First-principles data

crystal & space group & system & theory & remark & result & experiment \\
\hline
Nb$_6$AlSn & Pm$\bar{3}$, cubic & - & r²SCAN & - & volume 18.0 Å³ per atom & - \\
MnFeP$_2$ & Pmn2$_1$, orthorhombic & (010) surface, thickness t = 5.2 Å & PBEsol & - & work function 4.94 eV & - \\
Zr$_3$C$_2$ & R$\bar{3}$c, rhombohedral & (0001) surface, thickness t = 5.4 Å & PBEsol & - & surface energy 2.56 J/m² & - \\
SnGe$_4$STe$_4$ & R3m, rhombohedral & (11$\bar{2}$0) surface, thickness t = 8.4 Å & r²SCAN & - & calculated smallest direct gap 0.867 eV & - \\
ordered Sn$_{0.5}$Ge$_{0.5}$O$_2$ & P$\bar{4}$2$_1$m, tetragonal & (100) surface, thickness t = 4.6 Å & LDA & doubtful: it includes the strain energy of another functional's geometry & surface energy 1.35 J/m² & - \\
WMoSe$_3$S & - & sheet & HSE03 & - & calculated band gap 2.00 eV & - \\
alpha-GeS & - & sheet, layer count 1 & rev-vdW-DF2 & - & mean distance to the nearest neighbour 2.413 Å; height between the outermost atoms 2.587 Å; lattice constant a 3.632 Å; lattice constant b 4.415 Å & - \\
LiCaAlF$_6$ & P312, trigonal & (11$\bar{2}$0) surface, thickness t = 5.0 Å & PBEsol & - & mean distance to the nearest neighbour 1.796 Å; distance between the film's outermost nuclei 4.519 Å; shortest distance between two atoms 1.735 Å & - \\
ordered InTe$_{0.5}$Se$_{0.5}$ & Pmn2$_1$, orthorhombic & neutral missing indium atom (site 1 of 4), 32-atom supercell, elemental reference states & MACE-MPA-0+D3(BJ) (machine-learned potential) & - & formation energy 1.68 eV & - \\
NaBiS2 & Fdd2 & (010) surface, 8.8 Å film & PBE+D3(BJ) & doubtful: it includes the strain energy of another functional's geometry & surface energy 0.45 J/m² & - \\
tetragonal YBa2Cu3O6 & P4/mmm & (101) surface, 7.4 Å film & PW91 & doubtful: it includes the strain energy of another functional's geometry & surface energy 0.82 J/m² & - \\
Bi$_2$Sb$_2$S$_3$Se$_3$ & Cm, monoclinic & neutral selenium on the bismuth site (next to 3 S and 3 Se), 30-site supercell & LDA & - & calculated gap between filled and empty levels 0.000 eV & - \\
CrReO$_4$ & P$\bar{4}$3m, cubic & - & PBEsol & doubtful: the moment doesn't fit the electron count, so bands are partly filled on this k-mesh & largest spin moment on one atom 2.925 μB & CrReO4 (C2/m): ordered moment = 1.91 μB (for Cr, 2 K, neutron powder diffraction) \\
ZrB$_{12}$ & Fm$\bar{3}$m, cubic & (001) surface, thickness t = 7.4 Å & PBEsol & - & surface energy 4.03 J/m² & - \\
ordered InSe$_{0.5}$S$_{0.5}$ & R3m, rhombohedral & - & PBE+D3(BJ) & - & lattice constant a 3.949 Å; lattice constant c 24.43 Å; density 5.143 g/cm³; mean distance to the nearest neighbour 2.592 Å; mean spacing of the layers 8.144 Å & - \\
Ga8P5N3 & I-4m2 & - & PET-MAD-S 1.6+D3(BJ) (machine-learned potential) & - & shear modulus (Hill average) 62.65 GPa; Young's modulus (Hill average) 158.1 GPa; highest zone-centre vibration of the computed cell 543.1 cm⁻¹; energy of mixing from GaN and GaP in the F-43m structure 228.2 meV/atom; Poisson's ratio (Hill average) 0.262; Vickers hardness (empirical estimate) 9.461 GPa & - \\